Compound  Symmetry  Case  Functional  Result  measured
Cs3ErS3  C2/m  -  r2SCAN+rVV10  formation energy from the elements -1.74 eV atom⁻¹  -
CsPrS2  P63/mmc  -  r2SCAN+rVV10  G 24 GPa; modulus of elasticity in tension 62 GPa  -
Ba2In2O5  Ima2  -  DFT-r2SCAN  formation energy from the elements -2.32 eV atom⁻¹  -
Dy2VO5  No. 14  -  r2SCAN+U  lowest zone-center optical phonon frequency 63 cm^-1  -
NaScGe2O6 pyroxene  -  -  DFT-HSE06  calculated direct band gap 5.70 eV  -
Ni3Cu  No. 221  -  DFT-r2SCAN  net magnetic moment μ 0.43 Bohr magnetons per atom  -
Pb7TeBr12  R-3  -  r2SCAN+rVV10  net magnetic moment μ 0.00 Bohr magnetons per atom  -
InGeTe2  No. 166  -  r2SCAN+rVV10, from the Fermi surface  directionally averaged Drude plasma energy 5.09 eV  -
HfVBr6  No. 162  -  r2SCAN+U  net magnetic moment μ 0.00 Bohr magnetons per atom  -
TiFe7  No. 229  -  DFT-r2SCAN  volume 12.0 Å^3/atom  -
DyNi2B2  No. 15  -  phonons alone in r2SCAN, at 300 K  electron MFP at 300 K (r²SCAN, incl. SOC correction if any) 4.1 nm; r2SCAN electron-phonon resistivity at 300 K, SOC-corrected where applicable 43.41 μΩ cm  -
chalcopyrite MgSiP2  No. 122  -  TASK  calculated E_gap 2.16 eV  band gap 2.34 eV (chalcopyrite, UV-vis-NIR transmittance)
CaCu4P2(20-1) surface  No. 14  -  DFT-r2SCAN  surface energy σ 0.96 J/m2  -
Ga4GeBi2Te  No. 121  -  r2SCAN+rVV10  calculated E_gap 0.00 eV  -
K2AuP  Cmcm  (100) surface  DFT-r2SCAN  surface energy σ 0.33 J/m2  -
NiAs-type IrSn  P63/mmc  -  DFT-r2SCAN  volume 19.4 Å^3/atom  volume 19.05 Å³/atom (diffraction)
Sr2Sc2O5  No. 55  -  DFT-r2SCAN  formation energy from the elements -3.45 eV atom⁻¹  -
Mg3Al2Se6  No. 166  -  r2SCAN+rVV10, harmonic  lowest Γ-point optical phonon frequency (r2SCAN, negative if imaginary) 33 cm^-1; r2SCAN wavenumber of the highest optical mode at Γ excluding the non-analytical term 480 cm^-1; r2SCAN frequency of the softest cell-doubling mode (imaginary shown as negative) 12 cm^-1; softest unstable phonon frequency calculated with the r2SCAN functional (negative, or 0 if there is none) 0 cm^-1; r²SCAN maximum phonon frequency ω_max 481 cm^-1; mean phonon wavenumber at the r²SCAN level 192 cm^-1  -
AlGeTe3  No. 162  -  r2SCAN+rVV10  crystal density 5.37 g/cc; formation energy with respect to competing phases -2 meV per atom; atomization energy per atom 3.36 eV atom⁻¹  -
Pb11Ta5O26  No. 12  -  DFT-r2SCAN  net magnetic moment μ 0.02 Bohr magnetons per atom  -
defect chalcopyrite CdAl2S4  -  -  DFT-HSE06  calculated direct band gap 4.08 eV  band gap 4.2 eV (tetragonal, approximate)
Li2ZnSiTe4(112) surface  No. 121  -  DFT-r2SCAN  surface energy σ 0.35 J/m2  -
MoAlB MAB phase  No. 63  -  DFT-r2SCAN  formation energy from the elements -0.49 eV atom⁻¹  formation enthalpy -132 kJ/mol (layered orthorhombic MoAlB, ceramic, 298 K, thermal analysis and calorimetry with literature data for MoB and Al)
Pd3Pb2Sb(021) surface  No. 36  -  r2SCAN+rVV10  surface energy σ 0.97 J/m2  -